First-principles data

LaRhPdSbAs [P4/nmm], biaxial ε_∥ = -4.5%, (001) plane
functional: PET-OMat-S (machine-learned potential)
mean atomic volume: 20 A^3/atom

CH3F2NOS [P-1], at a pressure of 0.5 GPa
functional: r2SCAN+D3(BJ)
mean atomic volume: 11 A^3/atom

InAl4N2P3 [I-4m2], cell parameters taken from GaAl4N2P3
functional: r²SCAN
average nearest-neighbor distance: 2.111 Å
average nearest-neighbor distance at the 4-coordinate In site: 2.429 Å

Nb3GeN [Cmcm]
functional: r²SCAN
DOS within ~0.2 eV of E_F: 0.443 states/eV per atom

CsTmS2 [R-3m], biaxial ε_∥ = +2%, (0001) plane
functional: SevenNet-l3i5 (machine-learned potential)
total energy per atom referenced to zero strain: 5.959 meV/atom
⟨σ_∥⟩ (tension positive): 1.629 GPa

RbKH2I4 [I4]
functional: HSE
energy measured from that of the I422 ordering with an unlike-pair fraction of 100%: -1.264 meV/atom

TaNbIr10 [C2/m]
functional: SCAN+rVV10
formation energy: -0.5 eV atom⁻¹

KNaUCl6 [Cm]
functional: MACE-MPA-0 (machine-learned potential)
mean atomic volume: 36 A^3/atom

ZrRuCoGe [F-43m]
functional: r²SCAN
θ_D from the mean sound velocity: 355.3 K

LaTiNbO6 [P-31c]
functional: GGA-PBEsol
remark: doubtful
effective mass of electrons: 2.68 m_0

Ba4Zr3O10 [I4/mmm]
functional: GGA-PBEsol
calculated lowest direct band-gap energy E_dir: 3.268 eV

CdZrSi2O7 [C2], uniaxial [100] strain of -4.5%
functional: ωB97X
calculated band gap E_g: 10.6 eV

Sc4SiSe2S [Pmmm]
functional: DFT-LDA
remark: doubtful: it includes the strain energy of another functional's geometry
ΔE relative to the I4/mmm configuration: 14.20 meV/atom

B2 CuZn
functional: GGA-PBEsol
compression modulus: 135 GPa
experimental value: bulk modulus 116.2 GPa (from measured elastic constants)

Sr2Cu2O5 [Pbam], uniaxial [001] strain of -3%
functional: r2SCAN+D3(BJ)
DOS within ~0.4 eV of E_F: 0.314 states/eV per atom
total energy per atom referenced to zero strain: 6.167 meV/atom
uniaxial tensile stress (negative in compression): -5.798 GPa

FePb2C6P6 [P-3]
functional: DFT-LDA
mean atomic volume: 20 A^3/atom